Simulation summary

MS1 predicts that Zr3Pd4Sb4 [I-42m] has an average volume per atom of 22.6 Å^3/atom.

LDA gives InGaAlSbP4 [Pm] an average volume per atom of 22.4 Å^3/atom.

PBEsol predicts that rhombohedral Pt1 Sr2 Zn1 [R3m, no. 160] has an average volume per atom of 31.9 Å^3/atom.

r2SCAN gives orthorhombic Mn1 Nb1 Ta1 [Ima2, no. 46] an average volume per atom of 15.9 Å^3/atom.

AM05 gives trigonal Cl6 Rb1 Sb1 Zn1 [P312, no. 149] an average volume per atom of 31.9 Å^3/atom.

r2SCAN predicts that tetragonal Cu4 Ti3 [I4/mmm, no. 139] (uniaxial strain ε = +0.5% along [001]) has an average volume per atom of 13.7 Å^3/atom. Experiment gives unstrained Cu4 Ti3 (I4/mmm) a volume of 13.86 Å³/atom (diffraction).

r2SCAN gives rhombohedral Mg3 Zr2 [R$\bar{3}$m, no. 166] an average volume per atom of 23.3 Å^3/atom.

SevenNet-0 (machine-learned potential) gives cubic Co4 Mn1 Sc1 [F$\bar{4}$3m, no. 216] an average volume per atom of 12.9 Å^3/atom.

MACE-MPA-0 (machine-learned potential) gives tetragonal Ga3 La1 Ni1 [I4mm, no. 107] an average volume per atom of 19.5 Å^3/atom.

LDA predicts that AgAl3 [Cmcm] has an average volume per atom of 16.0 Å^3/atom.

PBEsol gives In2Ga2Sb3As [P3m1] (+1.5% biaxial strain in the (0001) plane) an average volume per atom of 30.7 Å^3/atom.

MACE-MPA-0 (machine-learned potential) predicts that tetragonal Cu6 Ta1 V1 Zn4 [I4/mmm, no. 139] (at 20 GPa) has an average volume per atom of 11.8 Å^3/atom.

r²SCAN+rVV10 predicts that Ge5Si3 [Pm] (+2.4% biaxial strain in the (001) plane) has an average volume per atom of 22.3 Å^3/atom.

PET-OMat-S (machine-learned potential) predicts that orthorhombic K2 Pt1 S2 [Immm, no. 71] (+3% equibiaxial strain in (010)) has an average volume per atom of 26.0 Å^3/atom. In experiments on unstrained K2 Pt1 S2 (Immm), the volume is 23.82 Å³/atom (diffraction).

r2SCAN gives Au2B2STe2Se [C2] an average volume per atom of 20.7 Å^3/atom.

LDA gives MgZnSe2 [P-4m2] (at 6 GPa) an average volume per atom of 22.1 Å^3/atom.

HSE06 gives orthorhombic Al2 Co2 La1 Pt1 [Cccm, no. 66] an average volume per atom of 16.1 Å^3/atom.

MACE-MPA-0 (machine-learned potential) predicts that cubic As1 Au1 Sr2 [Fm$\bar{3}$m, no. 225] has an average volume per atom of 28.3 Å^3/atom.

HSE06 gives orthorhombic O6 Pd2 Pt1 Re1 [Cmmm, no. 65] (remark: doubtful: it relaxed to a cell whose proportions differ from the given one's by over 8%) an average volume per atom of 11.2 Å^3/atom.

PET-MAD-S 1.6 (machine-learned potential) gives tetragonal Cs2 F6 Fr1 Sc1 [I4/m, no. 87] an average volume per atom of 22.8 Å^3/atom.

MS1 gives Sc2InY2N5 [I4mm] an average volume per atom of 13.2 Å^3/atom.

Tersoff (force field) gives diamond-cubic Ge [Fd$\bar{3}$m, no. 227] an average volume per atom of 22.6 Å^3/atom. In the lab, it shows a volume of 22.63 Å³/atom (298 K, diffraction).

PBEsol gives monoclinic Ag3 Cu1 Fr2 Rb2 Te4 [Cm, no. 8] an average volume per atom of 34.4 Å^3/atom.

rev-vdW-DF2 predicts that tetragonal Ge1 K2 Mg1 S4 [I$\bar{4}$2m, no. 121] has an average volume per atom of 23.5 Å^3/atom.